Simulation summary

| Crystal | Space group | Functional | Atomic volume [Å³ per atom] | observed |
|---|---|---|---|---|
| HfTiRh2Si2 | Pmn21 | vdW-DF-cx | 14.9 | - |
| Na3AsS4 | No. 31 | PET-MAD-S 1.6 (machine-learned potential) | 27.0 | - |
| Al4In4N2AsP5 | No. 44 | PBEsol | 20.1 | - |
| Ni4RuFe3Nb4Mg4 | No. 215 | PET-OMat-S (machine-learned potential) | 14.3 | - |
| Pb4SeTe3 | P-1 | LDA | 30.7 | - |
| BaIn2O4 | P21/m | rSCAN | 15.7 | BaIn2O4 (P21/c): volume = 14.68 Å³/atom (diffraction) |
| CaAsP2 | No. 2 | OFR2 | 21.0 | - |
| intermetallic Ti4Fe3Ir | No. 123 | PET-OMat-S (machine-learned potential) | 13.5 | - |
| SnAl3PdMg3Ge | No. 174 | PBEsol | 18.6 | - |
| ZnBa2AsSb | No. 11 | HSE06 | 35.4 | - |
| CdBeHg2Te4 | I-42m | HSE06 | 31.5 | - |
| Sr2Ba2P2O | No. 139 | LDA | 26.7 | - |